Computed values

With SCAN+rVV10, we obtain for PtSnTiSe₆ (P312) a volume per atom of 24.1 Å3/atom.
When Ga2Se2Te (I41md) is measured, the volume is 28.26 Å³/atom (diffraction). With PBEsol, we obtain for Ga₂Se₂Te (I4₁md) a volume per atom of 28.2 Å3/atom.
Calculations on AlB₅N₃Sb₃ (Amm2) (on the lattice of AlB5N3As3) with OFR2 (remark: doubtful) yield a density of electronic states g(E) within roughly 0.4 eV on either side of the Fermi level of 0.254 states/eV per atom.
In the lab, AlFe2Ti (phase not stated) shows a saturation moment per atom of 0.0275 μB (4.2 K). With BEEF-vdW, we obtain for AlFe₂Ti (P4/mmm) a net magnetic moment μ of 0.17 μB/atom.
Calculations on RuCoNiSi6 (Imm2) with r²SCAN+rVV10 (remark: doubtful: it includes the strain energy of another functional's geometry) yield an enthalpy of formation of -0.39 eV/atom.
Calculations on Ag₃RhLi₄ (R3̄m) with PBEsol yield an elastic stiffness c33 of 123.2 GPa, an elastic stiffness c44 of 17.21 GPa, a ν_H of 0.366, an aggregate compressional wave velocity V_P of 3.611 km/s, a v_t (polycrystal) of 1.661 km/s and a Debye characteristic temperature from elastic data of 232.0 K.
Calculations on HfSi₅N₈ (I4̄) (+1% biaxial strain in the (001) plane) with HSE06 yield a theoretical E_g of 4.77 eV.
Calculations on KCO₂H (Cmcm) with mBJ yield a median energy of optical transitions of 16.73 eV.
With PET-MAD-S 1.6 (machine-learned potential), we obtain for YIn2AlSb4 (I4/mmm) a Voigt–Reuss–Hill shear modulus of 20.71 GPa, a modulus of elasticity (Hill average) of 55.74 GPa, an elastic stiffness c11 of 124.0 GPa, an elastic stiffness c12 of 25.48 GPa, an elastic stiffness c13 of 30.04 GPa and an elastic stiffness c33 of 123.3 GPa.
With PET-MAD-S 1.6 (machine-learned potential), we obtain for SnRu₄Nb₃ (R3̄m) (remark: doubtful: the cell is unstable against strain in DFT) a Voigt–Reuss–Hill shear modulus of 26.85 GPa, a modulus of elasticity (Hill average) of 76.78 GPa, an elastic stiffness c11 of 242.6 GPa, an elastic stiffness c12 of 151.6 GPa, an elastic stiffness c13 of 144.8 GPa and an elastic stiffness c33 of 279.8 GPa.
With HSE06, we obtain for Lu3C2 (P-3m1) a theoretical E_g of 0.00 eV.
In the lab, TlLa3 (Pm-3m) shows a volume of 33.75 Å³/atom (diffraction). Calculations on TlLa₃ (Pm3̄m) with HISS yield a volume per atom of 33.5 Å3/atom.
With PBEsol, we obtain for La5AgS8 (I-4) an effective mass of electrons of 0.71 m0.
Calculations on In₅Ru₆P (Immm) with PET-OMat-S (machine-learned potential) yield an enthalpy of formation of 0.04 eV/atom.
With r2SCAN, we obtain for ZrNiGe4 (P4/mmm) (+1% biaxial strain in the (001) plane) a density of electronic states g(E) within roughly 0.2 eV on either side of the Fermi level of 0.426 states/eV per atom, a ΔE vs. the undeformed cell of 1.447 meV/atom and a mean in-plane stress σ_∥ (positive = tensile) of 1.425 GPa.
Calculations on TiCo₂Si₂ (I4/mmm) with HSE06 yield a volume per atom of 12.4 Å3/atom.